[MS1] BaLaHf2O5 (P4/mmm): DOS within ~0.2 eV of EF = 0.152 states/eV per atom
[optB88-vdW] PtSb2 (Fm-3m): volume per atom = 24.6 Å^3/atom [experiment: PtSb2 (Pa-3): volume 22.28 Å³/atom (diffraction)]
[r2SCAN] Lu2PdAg (P4/mmm), uniaxial ε_[110] = +1.5%, ε⊥ = 0 (remark: without LO-TO splitting): highest optical phonon frequency at Γ = 125 cm⁻¹
[PBEsol] Cs2KAlH6 (Fm-3m) (remark: without LO-TO splitting): highest optical phonon frequency at Γ = 1490 cm⁻¹
[optB88-vdW] AlPGeS (P3m1): volume per atom = 22.4 Å^3/atom
[LDA] NbTaS3Te (P3m1): heat of formation = -0.99 eV per atom
[MACE-MPA-0 (machine-learned potential)] AgCu2AsO4 (I-42m) (remark: doubtful: it relaxed to a cell whose proportions differ from the given one's by over 8%): frequency of the lowest Γ-point optical mode (negative values denote imaginary frequencies) = -38.83 cm⁻¹
[WC] BaSrSTe (R3m): average electron effective mass = 0.40 m₀
[HSE06] BiNbO4 (Cmc21): calculated Eg^dir = 3.922 eV [experiment: BiNbO4 (P-1): optical gap 3.36 eV (at an unstated temperature, by diffuse reflectance, on a polycrystal)]
[PBEsol] rocksalt YP: K0 = 92 GPa
[HISS] LiLu2RuO6 (P21/c), keeping the LiLa2RuO6 lattice: magnetic moment = 0.30 μB per atom
[r2SCAN] KNa2ZnH5 (Immm), -0.5% biaxial strain in the (001) plane: lattice constant a = 3.632 angstrom, unit-cell parameter b = 5.751 angstrom, cell length c = 11.01 angstrom, crystal density = 2.246 g/cm3, mean nearest-neighbor separation = 2.070 angstrom, shortest K–neighbor distance in the first coordination shell = 2.771 angstrom
[HSE06] HgF2 (Pnma), +2% axial strain in the [100] direction (remark: without LO-TO splitting): highest optical phonon frequency at Γ = 370 cm⁻¹
[PET-MAD-S 1.6 (machine-learned potential)] LiTaN2 (I-42d) (remark: without LO-TO splitting): highest optical phonon frequency at Γ = 883 cm⁻¹
[GAM] ordered Mg0.6Zn0.4O (R-3m), +1.6% biaxial strain parallel to (0001): volume per atom = 10.2 Å^3/atom
[r2SCAN] Nb2Hf2GeSi (P4mm): frequency of the lowest Γ-point optical mode (negative values denote imaginary frequencies) = 65.68 cm⁻¹
[r2SCAN] ordered Ba0.25Ca0.75Se (Pm-3m): K0 = 47 GPa
[PBEsol] MgAg2SnTe4 (I-4), +2.4% uniaxial strain along [100]: strain energy Es = 1.311 meV per atom, applied uniaxial stress (σ > 0 for tension) = 0.551 GPa
[HISS] Hf2NbN (Cmmm): volume per atom = 16.3 Å^3/atom
[DD-RSH-CAM+SOC] Lu2O2Te (P-3m1), +1% biaxial strain parallel to (10-10): calculated band-gap energy = 0.91 eV
[PBEsol] ordered Rb0.6Na0.4I (Immm): direction-averaged hole mass mh (harmonic mean) = 1.040 m₀, G_VRH = 6.34 GPa, isotropic Young's modulus in the Voigt–Reuss–Hill (VRH) scheme = 16.39 GPa, Γ-point frequency of the computational cell's topmost phonon branch = 165.9 cm⁻¹, Poisson's ratio from the Hill-averaged bulk and shear moduli = 0.293, vL (polycrystal) = 2.360 km/s
[r²SCAN+D3(BJ)-ATM] Ca3Lu4O9 (R32): volume per atom = 14.3 Å^3/atom
[LDA] MgCa2F6 (P-31m), +1.5% axial strain in the [0001] direction: volume per atom = 12.7 Å^3/atom
[rVV10] rocksalt PbSe (Fm-3m), 6 GPa: volume per atom = 27.7 Å^3/atom [experiment: PbSe (Fm-3m) at ambient pressure: volume 28.45 Å³/atom (120 K, diffraction)]
[HSE06] InGa6P7 (R3m), -1% biaxial strain in the (0001) plane: calculated band-gap energy = 1.89 eV
[HSE06] LiAgBiAsO6 (R3): calculated band-gap energy = 1.67 eV
[r2SCAN] ZrIr2Pd (P4/mmm), keeping the ZrIr2Ni lattice (remark: without LO-TO splitting): highest optical phonon frequency at Γ = 242 cm⁻¹
[PBEsol+DMFT] MoB2 (Pmmn): largest lasting magnetic moment of any d shell in the paramagnetic regime = 0.057 μB, max. d-shell μ_inst = 1.728 μB, quasiparticle mass renormalization = 1.081
[r2SCAN] Mg2CdZnS4 (P-42m): heat of formation = -1.28 eV per atom
[r²SCAN0] KLi2AsBr6 (R-3): calculated Eg^dir = 4.913 eV
[PET-OMAD-S (machine-learned potential)] Mg2HfZr3In6 (I4mm), 4.5 GPa (remark: without LO-TO splitting): highest optical phonon frequency at Γ = 277 cm⁻¹
[r2SCAN] Sr2RuGa (R3m), 4.5 GPa: lattice constant a = 4.195 angstrom, cell length c = 22.61 angstrom, crystal density = 5.002 g/cm3, mean nearest-neighbor separation = 2.798 angstrom, shortest Ru–neighbor distance in the first coordination shell = 2.422 angstrom, distance from Ru to its farthest first-shell neighbor = 2.422 angstrom